ordered Mg0.5Zn0.5O [P-4m2, #115] (+1% [001] uniaxial strain) was studied in HSE06, where its theoretical Eg^dir equals 3.667 eV. When Mg0.5Zn0.5O (alloy, P63mc) is measured, the band gap is 4.5 eV (film).
Within PBEsol, LiCdInSe3 [Cm, #8] (biaxially strained by +2.4% in the (001) plane) is found to have a theoretical Eg^dir of 0.993 eV.
Ba3SrTa2O9 [P-3m1, #164] (biaxially strained by +2.4% in the (10-10) plane) was studied in HSE06, where its theoretical Eg^dir equals 5.018 eV, its elastic strain energy equals 9.391 meV per atom and its mean in-plane normal stress in the tension-positive convention equals 3.879 GPa.
Within HSE06, ordered Ga0.2In0.8P0.4As0.6 [Imm2, #44] is found to have a theoretical Eg^dir of 0.800 eV.
LiCuGa2Se4 [I-4] (+0.75% uniaxial strain along [110]) was studied in HISS, where its theoretical Eg^dir equals 2.549 eV.
Within HSE06, Al2B2AsBi3 [C2] is found to have a theoretical Eg^dir of 0.516 eV and a directional harmonic mean hole mass ⟨1/mh*⟩⁻¹ of 0.078 m_0.
BaGeTeO6 [P-6c2] was studied in evGW0@r2SCAN, where its theoretical Eg^dir equals 6.361 eV.
Within LDA, cinnabar-type CdTe [P3121] (remark: doubtful: the gap is so narrow that the bands may be crossed or inverted) is found to have a theoretical Eg^dir of 0.129 eV. Experiment gives CdTe (cubic, F-43m) a band gap of 1.44 eV (direct).